La3Cu2Cd4 [C2/m] / r2SCAN / average distance from the Cd site to its 3 nearest neighbors 2.826 angstrom
orthorhombic NiCo3Si8 (nickel cobalt silicide) [Cmmm, #65] / LAK (remark: doubtful: it includes the strain energy of another functional's geometry) / ΔEf -0.2 eV atom⁻¹
Li4UO5 [I4/m] / r2SCAN / ΔEf -2.7 eV atom⁻¹ [measured: formation enthalpy = -2639.4 kJ/mol (298.15 K, solution calorimetry)]
rhombohedral CuPbH6 (copper lead hydride) [R-3m, #166] / r2SCAN / ΔEf 0.5 eV atom⁻¹
Pb2Se3 [C2/c] / HSE06 / computed lowest direct bandgap 1.048 eV
tetragonal FeCo6Sb (iron cobalt antimonide) [P4/mmm, #123] / PBEsol / electronic DOS in a window of about ±0.2 eV centered on the Fermi energy 1.365 states/eV per atom / electron spin polarization in an energy window around EF -52.22 % / maximum local spin moment 2.386 μB
triclinic C10H6F6N2O2 [P-1, #2] / r²SCAN+D3(BJ) (remark: doubtful) / electron effective mass m* 2.29 m₀
trigonal Ru-Co-Ni-Al compound RuCo2NiAl2 [P3m1, #156], under an applied pressure of 7.5 GPa / r2SCAN / volume strain εV -3.448 %
Co3CuNi4 [P4/mmm] / PBEsol+SOC / total magnetic moment per atom 0.9 Bohr magnetons per atom
UFe2Si2 [I4/mmm], +2.25% biaxial strain in the (001) plane / LDA (remark: doubtful) / strain energy per atom 17.85 meV atom⁻¹ / ⟨σ∥⟩ (tension positive) 9.091 GPa
trigonal Na2BePbP2 (sodium beryllium lead phosphide) [P3m1, #156] / PBEsol / volume 22 A^3/atom
PdSe2Br6 [P-1] / HSEsol / electron effective mass m* 1.26 m₀
tetragonal Mn-Pd compound MnPd8 [I4/mmm, #139], ↑↓↑↓ spin stacking of (110) planes / HSE06 / electronic DOS in a window of about ±0.4 eV centered on the Fermi energy 0.603 states/eV per atom / maximum local spin moment 4.464 μB
tetragonal K2Ca2SbBi [P4mm, #99] / SCAN+rVV10 / volume 39 A^3/atom
SO2 [Aea2], at 1.5 GPa / LDA / electron effective mass m* 1.49 m₀
cubic Ni-Rh-Pd-Ga compound NiRhPdGa [F-43m, #216] / PBEsol (remark: without LO-TO splitting) / highest phonon wavenumber at q = 0 (without LO–TO splitting) 220 cm-1
Li2SrGeSe4 [I-42m], at 1.5 GPa / r2SCAN / electron effective mass m* 0.38 m₀
tetragonal Zr-Fe-Ni compound Zr6FeNi [I4/mmm, #139] / MACE-MPA-0 (machine-learned potential) / modulus of rigidity (Hill average) 33.64 GPa / polycrystalline Young's modulus (Hill) 91.40 GPa / second-order elastic constant C11 131.3 GPa / second-order elastic constant C12 99.07 GPa / second-order elastic constant C13 89.67 GPa / second-order elastic constant C33 149.9 GPa
rhombohedral LaAlAs2O6 [R-3, #148] / PBEsol / ΔEf -2.2 eV atom⁻¹
2H-copper(I) chromite / LDA / total magnetic moment per atom 0.8 Bohr magnetons per atom
IrBiS [P213], -3.6% uniaxial strain along [001] / vdW-DF-cx / computed energy band gap 0.8 eV
K6Na6BiAs3 [Cm] / EV93 / electron effective mass m* 0.10 m₀
tetragonal Li2MnSiSe4 [I-42m, #121], +2.25% isotropic strain within the (001) plane / PBEsol+SOC / computed energy band gap 1.2 eV
C2H6N4S2 [P21/c] / r²SCAN+rVV10 / volume 10 A^3/atom
TaWMo2Se8 [P-6m2], +3% biaxial strain in the (0001) plane, other dimensions held / r2SCAN / electronic DOS in a window of about ±0.4 eV centered on the Fermi energy 0.198 states/eV per atom
Co6SiSb [P4/mmm] / MVS / electronic DOS in a window of about ±0.2 eV centered on the Fermi energy 1.440 states/eV per atom / electron spin polarization in an energy window around EF -64.09 % / maximum local spin moment 1.639 μB
ZnCoSe2 [P-4m2] / r²SCAN+rVV10 (remark: not the ground state) / lowest optical phonon frequency at Γ (imaginary shown as negative) 75.22 cm-1
tetragonal Co-Ni-Sn compound Co2NiSn [P4/mmm, #123] / r2SCAN (remark: doubtful: it relaxed to a cell whose proportions differ from the given one's by over 8%) / electronic DOS in a window of about ±0.2 eV centered on the Fermi energy 0.827 states/eV per atom / average vF 3.119 10⁵ m/s / electron spin polarization in an energy window around EF -44.05 % / second-order elastic constant C11 188.8 GPa / second-order elastic constant C12 208.7 GPa / second-order elastic constant C13 110.1 GPa
trigonal Ca2CoZnO2S2 [P3m1, #156] / CHGNet 0.3.0 (machine-learned potential) / K0 57 GPa
cubic Cu (copper) [Fm-3m, #225] / BEEF-vdW / volume 12 A^3/atom [measured: volume = 11.81 Å³/atom (diffraction)]
tetragonal Y2RuZnC (yttrium ruthenium zinc carbide) [P4/mmm, #123], -1% isotropic strain within the (100) plane / r²SCAN+rVV10+SOC / electronic DOS in a window of about ±0.2 eV centered on the Fermi energy 0.269 states/eV per atom
hexagonal Hf6CoS2 (hafnium cobalt sulfide) [P-62m, #189] / PBEsol+DMFT / largest screened d-shell local moment in the paramagnetic phase 0.111 μB / largest equal-time local magnetic moment of any d shell 1.437 μB / mass enhancement factor 1.045